formula & symmetry & case & observed & method & remark & result \\
\hline
NiMn2F6 & No. 2 & - & - & r²SCAN+U & - & theoretical density 4.21 g cm⁻³ \\
CoNiH2 & R-3m & double counting: fixed, kelvin: 600 & - & PBEsol+DMFT at 600 K with a fixed double counting & - & magnetic-ion PDOS normalized to the total DOS at the poorer DMFT gap edge (0 when the gap is absent or determined by a wide band) 0.0 %; mean persistent Co moment (DMFT) 0.6 μ_B \\
Cu3MgBr5 & Cm & - & - & r²SCAN+rVV10 & - & bulk modulus 29 GPa \\
SrRuZnP2 & No. 129 & - & - & r2SCAN meta-GGA & - & cell volume per atom 19.4 Å³/atom \\
GdSeCl & No. 59 & - & - & r²SCAN+rVV10 & - & theoretical density 5.15 g cm⁻³; decomposition energy ΔE_d (compound minus competing phases) 40 meV/atom; E_coh 5.13 eV atom⁻¹ \\
Li6BN3 & No. 148 & - & - & r2SCAN meta-GGA & - & theoretical density 1.77 g cm⁻³; E_coh 3.65 eV atom⁻¹ \\
Ta4NiP & No. 124 & - & - & r²SCAN+rVV10 & - & cell volume per atom 15.3 Å³/atom \\
K2NiAs2 & No. 63 & - & - & DFT (PBE) & - & theoretical density 3.62 g cm⁻³; decomposition energy ΔE_d (compound minus competing phases) 167 meV/atom; E_coh 2.75 eV atom⁻¹; electronic density of states at the Fermi level N(E_F) 0.78 per eV per atom \\
AgCrF5 & No. 15 & - & - & r²SCAN+U & - & highest magnetic moment on any atom 2.30 μ_B; μ_0M 0.24 T; ferromagnetic stabilization energy relative to the lowest competing magnetic order 29 meV per magnetic atom \\
FeOF & No. 31 & - & FeOF (rutile, P42/mnm): density = 4.58 g/cm³ (X-ray density, X-ray cell) & r²SCAN+U & - & theoretical density 4.55 g cm⁻³; decomposition energy ΔE_d (compound minus competing phases) 7 meV/atom \\
FeRh3 & No. 194 & - & - & r2SCAN meta-GGA & - & theoretical density 11.25 g cm⁻³; electronic density of states at the Fermi level N(E_F) 0.70 per eV per atom \\
GdCuSn & No. 186 & - & ordered moment = 6 μB (polycrystal, for Gd, 4 K, neutron powder diffraction) & r2SCAN meta-GGA & - & highest magnetic moment on any atom 7.11 μ_B; μ_0M 0.00 T; magnitude of the spin polarisation P at the Fermi energy 0.0 %; ferromagnetic stabilization energy relative to the lowest competing magnetic order -12 meV per magnetic atom \\
BaMg4Ge3 & No. 123 & - & - & HSE06 hybrid DFT & - & calculated energy gap 0.00 eV \\
TbCuO2 & No. 166 & - & - & r2SCAN meta-GGA & - & cell volume per atom 15.5 Å³/atom \\
Ba2OsO5 & No. 63 & NM calculation & - & DFT (PBE) & - & cell volume per atom 17.3 Å³/atom \\
GdGa2 & No. 191 & - & - & DFT (PBE) & - & theoretical density 7.58 g cm⁻³; E_coh 3.63 eV atom⁻¹; electronic density of states at the Fermi level N(E_F) 0.47 per eV per atom \\
Cu2Ni3O5 & C2/m & - & - & r2SCAN meta-GGA & - & cell volume per atom 9.4 Å³/atom \\
MnTa2O6 & No. 136 & - & - & PBE+U & - & ΔE_f -2.99 eV atom⁻¹ \\
RbBeB3O6 & No. 146 & - & - & r²SCAN+rVV10 & - & cell volume per atom 12.2 Å³/atom \\
Li2GeVO5 & No. 129 & - & - & r2SCAN meta-GGA & the magnetic order is undecided & highest magnetic moment on any atom 0.70 μ_B; μ_0M 0.00 T; ferromagnetic stabilization energy relative to the lowest competing magnetic order 0.0 meV per magnetic atom \\
RbNa2AuSi4 & No. 59 & - & - & r²SCAN+rVV10 & - & modulus of rigidity 17.2 GPa; Young's modulus E 43.5 GPa \\
NaBa2Pt3 & No. 166 & - & - & rev-vdW-DF2 & - & magnetic moment 0.00 Bohr magnetons per atom \\
Mn9Be5Si13 & I4mm & - & - & r2SCAN meta-GGA & the magnetic order is undecided & magnetic moment 0.03 Bohr magnetons per atom \\
Ni5F12 & P2/m & - & - & r²SCAN+U & - & magnetic moment 0.00 Bohr magnetons per atom \\
CoB2O3F2 & No. 8 & - & - & r²SCAN+U+rVV10 & - & ΔE_f -2.50 eV atom⁻¹ \\
KZn4P3 & No. 166 & - & - & r2SCAN meta-GGA & - & bulk modulus 56 GPa \\
ThAu2 & No. 191 & - & - & r²SCAN+rVV10 & - & ΔE_f -0.76 eV atom⁻¹ \\
ZrCoAl5 & No. 123 & - & - & r2SCAN meta-GGA & - & decomposition energy ΔE_d (compound minus competing phases) -6 meV/atom; electronic density of states at the Fermi level N(E_F) 0.29 per eV per atom \\
ZrCl3 & R-3c & - & - & r²SCAN+D4 & - & magnetic moment 0.25 Bohr magnetons per atom \\
Na3GaP2 & No. 72 & - & - & r²SCAN+rVV10 & - & theoretical density 2.50 g cm⁻³; decomposition energy ΔE_d (compound minus competing phases) 12 meV/atom; E_coh 2.78 eV atom⁻¹ \\
NaPdTiCl7 & No. 2 & NM calculation & - & r²SCAN+U & - & theoretical density 2.35 g cm⁻³ \\
Rb2BaAu4Te4 & No. 25 & - & - & r2SCAN meta-GGA & - & theoretical density 6.46 g cm⁻³; decomposition energy ΔE_d (compound minus competing phases) 33 meV/atom; E_coh 3.18 eV atom⁻¹ \\